Simulation summary

crystal, symmetry, system, functional, remark, result, expt.
cubic CaF2, -, +2.4% biaxial (001) strain at constant perpendicular cell length, GW (G0W0 from PBE), -, calculated smallest direct gap 10.51 eV, "unstrained CaF2 (fluorite, Fm-3m): smallest direct gap = 11.7 eV (single crystal, Γ15-Γ1 interband transition, above exciton peak, reflection spectra)"
BiSbSe2Te, No. 160, (0001)-plane biaxial strain: +1.5%, HSE, -, calculated band gap 0.65 eV, "unstrained BiSbSe2Te (alloy, R-3m): band gap = 0.16 eV (300 K, onset of infrared transmittance)"
ordered W0.75Mo0.25Se2, No. 25, (010)-plane biaxial strain: +1.5%, rev-vdW-DF2, -, volume 21.1 Å³ per atom, -
AlB5As6, No. 189, -, DFT-LDA, doubtful, density of states within about 0.4 eV of the Fermi level 0.074 states/eV per atom, -
LaFe2Ge2, No. 139, -, GGA-PBEsol, -, density of states within about 0.2 eV of the Fermi level 0.832 states/eV per atom, -
SnSeS, -, "sheet, +0.75% biaxial strain in its plane", DFT-LDA, -, electron affinity 5.56 eV, -
ordered W0.5Mo0.5S2, -, freestanding sheet, PBE+U, -, electron affinity 4.35 eV, -
beta-NiMn, -, -, PET-OMat-S (machine-learned potential), -, volume 12.4 Å³ per atom, volume = 13.23 Å³/atom (diffraction)
Mn3FePd3Ni, No. 44, -, PET-OMat-S (machine-learned potential), not the ground state, formation energy -0.10 eV per atom, -
B2 CoAl, -, -, GGA-PBE, -, elastic constant C44 141.2 GPa; Poisson's ratio (Hill average) 0.247; longitudinal speed of sound in a polycrystal 7.280 km/s; transverse speed of sound in a polycrystal 4.220 km/s; elastic Debye temperature 616.2 K, "Debye temperature = 630 K (calorimetric, adiabatic low-temperature calorimetry)"
cubic SrTiO3, -, -, revTPSS, -, mean electron effective mass 0.56 electron masses, "electron mass = 1.3 m_e (density-of-states, degenerate n-type, Schottky barrier tunnelling)"
Cd2ZnS2Se, No. 119, +1% biaxial (001) strain at constant perpendicular cell length, Stillinger-Weber (force field), without LO-TO splitting, highest zone-center phonon frequency 422 cm⁻¹, -